DFT results

[PET-OMAD-S+D3(BJ) (machine-learned potential)] 2H-germanium carbide, (0001) in-plane biaxial strain of +1%: volume = 11.9 A^3/atom
[PBEsol] yttrium hexaboride [Pm3̄m]: volume = 9.7 A^3/atom
[PET-OMat-S (machine-learned potential)] GaBP2 [P-4m2]: volume = 15.9 A^3/atom
[MACE-MPA-0 (machine-learned potential)] magnesium carbodiimide [R3̄m], (0001) in-plane biaxial strain of -1.2%: volume = 11.3 A^3/atom
[LDA] rock-salt calcium monoselenide [Fm3̄m]: volume = 24.3 A^3/atom
[LDA] Pt₂SnY [Fm3̄m]: volume = 18.5 A^3/atom
[r2SCAN] D022 titanium trialuminide: volume = 15.6 A^3/atom
[r2SCAN] TiW₂ [I4/mmm]: volume = 15.9 A^3/atom
[PBE+D3(BJ)] HP3-silicon(IV) sulfide, (001) in-plane biaxial strain of -3%: volume = 20.4 A^3/atom [expt.: unstrained SiS2 (I-42d): volume = 21.34 Å³/atom (diffraction)]
[PBEsol] C₂SiTi [R3m]: volume = 11.6 A^3/atom
[PBE] I₄LiNa₃ [Pm3̄m]: volume = 33.2 A^3/atom
[optB88-vdW] Al₃As₄In [P4̄3m]: volume = 25.1 A^3/atom
[PET-OMAD-S (machine-learned potential)] antifluorite dipotassium selenide [Fm3̄m]: volume = 36.8 A^3/atom [expt.: volume = 37.69 Å³/atom (diffraction)]
[vdW-DF2] antiperovskite Ti3InC [Pm-3m]: volume = 16.3 A^3/atom
[PBEsol] wurtzite AlN [P63mc], -2.25% uniaxial strain along [11-20]: volume = 10.4 A^3/atom [expt.: unstrained AlN (P63mc): volume = 10.43 Å³/atom (diffraction)]
[PBE] OsO2 [P42/mnm], at 5 GPa: volume = 10.6 A^3/atom [expt.: OsO2 (P42/mnm) at ambient pressure: volume = 10.75 Å³/atom (diffraction)]
[MACE-MPA-0 (machine-learned potential)] beryllium [P6₃/mmc], (101̄0) in-plane biaxial strain of -0.75%: volume = 7.7 A^3/atom [expt.: unstrained Be (P63/mmc): volume = 8.11 Å³/atom (diffraction)]
[rev-vdW-DF2] D022 tantalum trialuminide, at a pressure of 3 GPa: volume = 15.5 A^3/atom [expt.: TaAl3 (I4/mmm) at ambient pressure: volume = 15.75 Å³/atom (293 K, diffraction)]
[PET-OMat-S (machine-learned potential)] tetragonal PbTiO3 [P4mm], -3% biaxial strain in the (001) plane: volume = 13.9 A^3/atom [expt.: unstrained PbTiO3 (P4mm): volume = 12.63 Å³/atom (diffraction)]
[PBE] MoN₂W [P6̄m2]: volume = 10.3 A^3/atom
[PET-OMAD-S (machine-learned potential)] CdSe₂Zn [P4̄m2]: volume = 25.1 A^3/atom
[PBEsol] GaHSiSr [P3m1], (0001) in-plane biaxial strain of +2%: volume = 18.4 A^3/atom [expt.: unstrained GaHSiSr (P3m1): volume = 19.00 Å³/atom (diffraction)]
[AM05] GeSiW [I4mm]: volume = 14.2 A^3/atom
[PBEsol] caesium chloride [P6₃/mmc]: volume = 50.5 A^3/atom [expt.: CsCl (Pm-3m): volume = 35.04 Å³/atom (diffraction)]
[r2SCAN] B2 AuY: volume = 23.0 A^3/atom [expt.: volume = 22.54 Å³/atom (diffraction)]
[PBEsol] defect chalcopyrite mercury gallium sulfide [I4̄]: volume = 22.2 A^3/atom [expt.: volume = 22.21 Å³/atom (diffraction)]
[PBEsol] PtNiSi4 [R-3m]: volume = 14.6 A^3/atom
[PBEsol] 3R-copper aluminum dioxide: volume = 9.9 A^3/atom [expt.: volume = 10.04 Å³/atom (diffraction)]
[r2SCAN+D3(BJ)] Ag₃Br₄Li [Pm3̄m]: volume = 23.1 A^3/atom
[r2SCAN] zinc monoxide, (0001) in-plane biaxial strain of +1.5%: volume = 11.9 A^3/atom [expt.: unstrained ZnO (P63mc): volume = 11.80 Å³/atom (diffraction)]
[Stillinger-Weber (force field)] HgS₂Zn [P3m1]: volume = 22.3 A^3/atom
[LDA] D022 vanadium trialuminide, at a pressure of 6 GPa: volume = 13.5 A^3/atom